Within r2SCAN, K3IrO4 (P2/c) is found to have an E$_f$ of -1.3 eV per atom.

Within r2SCAN+rVV10, Tm$_2$SnTe (No. 141) (remark: 4f levels left out) is found to have a calculated band gap of 0.0 eV.

Within DD-r2SCANH with spin-orbit coupling, Ag$_2$WSe$_4$ (No. 121) is found to have a calculated band gap of 1.9 eV.

The (211) surface of NiZnGa4 (I4/mcm) (no spin) was studied in RPBE, where its surface formation energy equals 0.6 J m⁻².

Within a hybrid's calculation of manganese's light (HSE06 ΔSCF on r2SCAN+U's structure, scaled to measurement), zinc silicate-IV is found to have an E$_{em}$(Mn²⁺) of 2.306 eV.

GdRhIn5 (P4/mmm) was studied in r2SCAN, where its lowest E$_f$ (antisite pair) equals 2.28 eV.

Within r2SCAN+rVV10, InTi$_4$Se$_8$ (No. 166) is found to have an incompressibility of 33 GPa.

Within r2SCAN+U, SrCoRuO$_5$ (No. 14) is found to have a rigidity modulus of 50 GPa and a Young's modulus E of 129 GPa.

an ordered Mg$_{0.125}$Zn$_{0.875}$InPS(111) slab (No. 1) was studied in r2SCAN, where its surface formation energy equals 0.7 J m⁻².

Within r2SCAN, Y$_4$AlSe$_2$ (No. 63) is found to have an atomic volume of 26 Å3/atom.

Within the study of adsorption in HSE06+D4 (starting from r2SCAN's structures), an IrCuB(010) slab (No. 43) is found to have an energy change on sulfur adsorption using the HSE06 hybrid functional with Grimme's D4 dispersion of -1.86 eV.

Within r2SCAN+rVV10, the (101) surface of InAlBi2 (I-42d) is found to have a surface formation energy of 0.6 J m⁻².

Within r2SCAN+rVV10, Th$_2$Co$_2$Tl (No. 65) is found to have an incompressibility of 103 GPa.

Within HSE06, as a correction to r2SCAN+rVV10, the (010) surface of MgCd2Te3 (Cc) is found to have a HSE06-calculated ionization energy (IE) of 6.00 eV and an electron affinity χ calculated with HSE06 of 3.85 eV.

L21 Fe$_2$CrAl (non-spin-polarized) was studied in r2SCAN+rVV10, where its atomic volume equals 11 Å3/atom.

a MoAl$_4$(11$\bar{1}$) slab (No. 8) was studied in r2SCAN, where its surface formation energy equals 1.6 J m⁻².

Cu2ZnSiTe2Se2 (C2) was studied in r2SCAN+rVV10, where its E$_f$ equals -0.3 eV per atom.

CaHf$_2$Ir$_3$ (No. 164) was studied in r2SCAN, where its atomic volume equals 18 Å3/atom.

CaAl(HAsO4)(AsO4)·2H2O (P21) was studied in r2SCAN+rVV10, where its E$_f$ equals -1.8 eV per atom.

Within r2SCAN, a MoFeB(210) slab (No. 62) is found to have a fluorine adsorption energy calculated with the r²SCAN functional of -1.031 eV.

Within r2SCAN, Sc$_2$CuAl$_3$ (No. 166) is found to have a degree of elongation of the equilibrium particle shape of 1.07, a flatness of the minimum-surface-energy crystal shape of 1, an area fraction of the dominant facet family in the Wulff shape of 41 %, a ⟨γ⟩_Wulff of 1.56 J m⁻², a ΔE$_f$ (5 nm particle) of -0.313 eV per atom and a sphericity of the Wulff shape of 0.97.

Within r2SCAN, Fe6Co (R-3m) is found to have a degree of elongation of the equilibrium particle shape of 1.01, a flatness of the minimum-surface-energy crystal shape of 1, a ⟨γ⟩_Wulff of 2.636 J m⁻², a ΔE$_f$ (5 nm particle) of 0.163 eV per atom and a sphericity of the Wulff shape of 0.98.

Within G0W0 with spin-orbit coupling, Bi$_2$O$_2$(SO$_4$) (No. 14) is found to have a calculated band gap of 5.0 eV.

Within r2SCAN, against HSE06's band edges, interstitial C in LaY3O6 (Ia-3) is found to have a donor level below the CBM of 1.74 eV and an ionization energy of the deepest defect level, measured from the nearer band edge of 2.50 eV.